cesium strontium iodide in Pm-3m; PET-OMat-S (machine-learned potential); volume 54.4 Å³ per atom
HoNi5As3 in Cmcm; GGA-PBE; lattice constant a 3.671 Å; lattice constant b 12.19 Å; lattice constant c 11.73 Å
Bi2SbTe3 in P3m1, -1.2% uniaxial strain along [1-100]; PBE+D3(BJ); volume 32.7 Å³ per atom
eta-Cu2In; vdW-DF-C09; volume 14.9 Å³ per atom
MgCdSn2O6 in R3; MACE-MPA-0 (machine-learned potential); elastic constant C44 42.42 GPa; Poisson's ratio (Hill average) 0.316; longitudinal speed of sound in a polycrystal 5.794 km/s; transverse speed of sound in a polycrystal 3.009 km/s; elastic Debye temperature 431.8 K
calcite-type vanadium borate in R-3c, biaxially strained by +0.5% in the (0001) plane; GGA-PBEsol; volume 8.8 Å³ per atom [experiment: unstrained VBO3 (R-3c): volume = 8.64 Å³/atom (diffraction)]
HfZrSi2O8 in C2/m; GGA-PBE (remark: doubtful: it includes the strain energy of another functional's geometry); energy of formation -2.92 eV per atom
AlB3N3P in Pmm2; PBE+D3(BJ); lattice constant a 2.614 Å; lattice constant b 6.485 Å; lattice constant c 6.401 Å; density 2.026 g/cm³; mean distance to the nearest neighbour 1.496 Å
HfZrN2 in P-6m2, -1.6% strain applied along the [1-100] axis; PET-OMat-S (machine-learned potential); energy relative to the unstrained cell 3.904 meV/atom; uniaxial stress, positive in tension -6.482 GPa
ZrTi3O8 in P2/m, -1% biaxial strain in the (010) plane; r2SCAN meta-GGA; lattice constant a 4.607 Å; lattice constant b 3.063 Å; lattice constant c 9.235 Å; density 4.624 g/cm³; mean distance to the nearest neighbour 1.956 Å; shortest distance from O to its first shell of neighbours 1.939 Å
Ge5SiP6, sheet, +4.8% biaxial strain in its plane; GGA-PBE; ionization potential 5.57 eV
BaSrZrTiO6 in Pmmm; PBE0; calculated smallest direct gap 4.604 eV
SnSSe in P63mc; PBE+D3(BJ); density 5.557 g/cm³; mean distance to the nearest neighbour 2.710 Å; lattice constant a 3.719 Å; lattice constant c 11.46 Å; mean distance from the Sn site to its 6 nearest neighbours 2.723 Å
Cu2GaAlO4 in P2/m; DFT-LDA; energy of formation -1.93 eV per atom
CsLuSn2O6 in Amm2, pressure: 1.5 GPa; B3LYP; calculated smallest direct gap 3.489 eV
Hf2ZrSi3N8 in P1, +1% biaxial strain in the (010) plane; GGA-PBEsol; hole mass (harmonic mean over directions) 1.379 m_e; energy relative to the unstrained cell 1.896 meV/atom; mean in-plane stress, positive in tension 2.720 GPa